Simulation summary

Calculations on a nanosheet of ordered In0.75Ga0.25Se0.75S0.25 (+1.5% in-plane biaxial strain) with MS2 yield a computed direct band gap of 1.620 eV.
With WC, we obtain for SrBaZr2O6 [Pmm2] a computed direct band gap of 3.444 eV.
Calculations on BaPbSn2O6 [Pmm2] (+2% (100) biaxial strain) with HSE06@PBE yield a computed direct band gap of 2.483 eV.
Calculations on strontium hafnate [P4/mbm] (-1.5% (110) biaxial strain) with PBE0@PBE yield a computed direct band gap of 6.298 eV. When SrHfO3 (Pnma) is measured, the band gap is 6.1 eV (film, spectroscopic ellipsometry).
Calculations on ordered Zr0.25Ti0.75O2 [P2] (P = 10 GPa) with AM05 yield a computed direct band gap of 2.808 eV.
With GW (G0W0@PBE), we obtain for lutetium tantalate [P-4m2] (remark: doubtful) a computed direct band gap of 3.256 eV.
With r2SCAN, we obtain for BaSr2Zr3O9 [P4/mmm] a computed direct band gap of 4.108 eV.
Calculations on CuGaSiO4 [Cc] (-1.5% (001) biaxial strain) with PBE yield a computed direct band gap of 1.032 eV.
Calculations on ordered Mg0.5Zn0.5SnO3 [R3] with HSE06@PBE yield a computed direct band gap of 3.622 eV.
Calculations on 2H-gallium arsenide (+1% (10-10) biaxial strain) with PBEsol+D3 yield a computed direct band gap of 0.293 eV. Experimentally, unstrained GaAs (F-43m) has a band gap of 1.42 eV (300 K).
Calculations on CdB2ZrO6 [R-3] (+2% (0001) biaxial strain) with r2SCAN+rVV10 yield a computed direct band gap of 4.629 eV.
Calculations on NaSrLaTeO6 [F-43m] with PBE yield a computed direct band gap of 2.977 eV.